1. MgS (space group F-43m): HSE06 calculated band gap 4.52 eV
2. Ba2ZnS3 (space group Pnma): r2SCAN density 4.49 g/cm³, energy above competing phases -15 meV/atom, cohesive energy 4.35 eV/atom [expt.: density 4.5 g/cm³ (orthorhombic, experimental)]
3. Hf2Ti2N3 (space group C2/m): r2SCAN+DMFT at 600 K with no U on the anions, paramagnetic, from the conductivity under 0.5 eV plasma energy of the conductivity under 0.5 eV by DMFT 4.24 eV
4. ordered In0.875Al0.125P (space group F-43m): r2SCAN+rVV10 lattice thermal conductivity in its best direction at 300 K by the Boltzmann equation in r2SCAN 35.41 W/(m K)
5. Cu3TaTe4 (space group P-43m): HSE06 calculated least direct gap 2.32 eV, calculated band gap with spin-orbit coupling 1.74 eV, density 6.69 g/cm³, energy above competing phases -100 meV/atom
6. Ba2CdTaO6(100) slab (space group Fm-3m): r2SCAN+D3 work function 4.30 eV
7. AgAu3I4 (space group C2): HSEsol calculated band gap 2.76 eV
8. InSi2P (space group Pmn21): r2SCAN+rVV10 volume 22.5 Å³ per atom
9. V2C(301) slab (space group Pnma): r2SCAN surface energy 3.17 J/m²
10. LaGa3O6(110) slab (space group C2/c): r2SCAN ionization potential 7.28 eV
11. RaPbSi (space group Pmn21): r2SCAN electronic permittivity by r2SCAN 15.14
12. BaLaMoTcO6 (space group Pc): r2SCAN+U bulk modulus 173 GPa
13. Ta5C4SCl (space group P3m1): PBEsol volume 13.2 Å³ per atom
14. V2O5 (space group P4/n): r2SCAN+U (remark: without LO-TO splitting) highest zone-center phonon frequency 1032 cm⁻¹ [expt.: V2O5 (layered V2O5 (PDF 41-1426), Pmmn): highest zone-centre phonon 996 cm⁻¹ (powder, operando Raman spectroscopy)]
15. Al3Se4 (space group P-3m1): r2SCAN+rVV10 width of the clear window above the lowest plasmon 1.27 eV, width of the hyperbolic range of photon energy 0.87 eV, chroma C* 17, lightness L* 45, redness a* 0.00, yellowness b* -17
16. LiSb2 (space group Fm-3m): r2SCAN+rVV10 density 5.81 g/cm³, energy above competing phases 142 meV/atom, cohesive energy 2.59 eV/atom, states at Fermi level 0.37 per eV per atom
17. Ca2Ga2O5 (space group Ima2): r2SCAN bulk modulus 145 GPa
18. Bi2Sn2TeS4 (space group P-3m1): HSE06+D3 calculated band gap 0.90 eV
19. Rb2KBi3O9 (space group P4/mmm): r2SCAN bulk modulus 106 GPa
20. Tm3S4(021) slab (space group Cmmm): r2SCAN+rVV10 surface energy 0.76 J/m²
21. Ca3LaO4 (space group Pm-3m): r2SCAN, for the best-conducting or the mean polarisation photon energy at which transitions between bands give an ε2 of 1 for the best-conducting or the mean polarisation 0.72 eV, energy of the lowest plasmon for the best-conducting or the mean polarisation 2.04 eV
22. Be3AlN3 (space group P-31m): HSE06 volume 7.2 Å³ per atom
23. MgNiPt2O6 (space group R3), temperature: 300: r2SCAN+U (remark: without scattering by spins) lattice thermal conductivity in its best direction at 300 K by the Boltzmann equation in r2SCAN+U 24.25 W/(m K), mean lattice thermal conductivity with one isotope of each element at 300 K by the Boltzmann equation in r2SCAN+U 21.10 W/(m K), lattice thermal conductivity along a at 300 K by the Boltzmann equation in r2SCAN+U 24.25 W/(m K), lattice thermal conductivity along b at 300 K by the Boltzmann equation in r2SCAN+U 24.25 W/(m K), lattice thermal conductivity along c at 300 K by the Boltzmann equation in r2SCAN+U 14.10 W/(m K)
24. Ag2SnTeS2 (space group Imm2): r2SCAN+rVV10 shear modulus 11 GPa, Young's modulus 31 GPa
25. GaO (space group Pbca), temperature: 300: Boltzmann equation in r2SCAN mean lattice thermal conductivity at 300 K by the Boltzmann equation in r2SCAN 23.28 W/(m K), lattice thermal conductivity in r2SCAN at 300 K in the worst direction 20.1 W/(m K), ratio of the best direction's lattice thermal conductivity to the worst's at 300 K by the Boltzmann equation in r2SCAN 1.26, mean width of the phonons, as a share of their frequency, at 300 K by the Boltzmann equation in r2SCAN 0.65 %, share of the lattice thermal conductivity that is tunnelling between modes at 300 K by the Boltzmann equation in r2SCAN 0.69 %
26. ScHf2ZrN4 (space group P4/mmm): r2SCAN formation energy -2.03 eV per atom
27. RbTlCdS3 (space group Cc): r2SCAN+rVV10 calculated band gap 1.53 eV
28. Hg4TaF6 (space group P-1): a learned potential, on a structure that the potential relaxed and DFT didn't volume by a learned potential, on a structure that it relaxed and DFT didn't 20.02 Å³ per atom, formation energy by a learned potential, on a structure that it relaxed and DFT didn't -2.074 eV per atom, energy above rivals by a learned potential, on a structure that it relaxed and DFT didn't 23 meV per atom
29. CsPrCuTe3(132) slab (space group Cmcm): r2SCAN+rVV10 surface energy 0.40 J/m²
30. AgSbTe (space group C2/c): r2SCAN+rVV10 density 7.02 g/cm³, cohesive energy 2.85 eV/atom
31. ordered Ta1.25Nb0.75O3 (space group P321): HSE06 calculated least direct gap 0.66 eV, calculated band gap with spin-orbit coupling 0.50 eV, density 10.11 g/cm³, energy above competing phases 213 meV/atom
32. Ba2SbF7 (space group P21/c), gap: G0W0: the Bethe-Salpeter equation (on r2SCAN's bands) binding energy of the lowest singlet exciton by the Bethe-Salpeter equation 1.407 eV, height of the first bright exciton above the lowest singlet 0.000 meV, separation of the lowest singlet from the first that isn't dark 0.000 meV, total oscillator strength of the first bright exciton 0.58 per nm³, best-polarised oscillator strength of the first bright exciton 1.7 per nm³, height of the lowest singlet exciton above the lowest triplet 1223.6 meV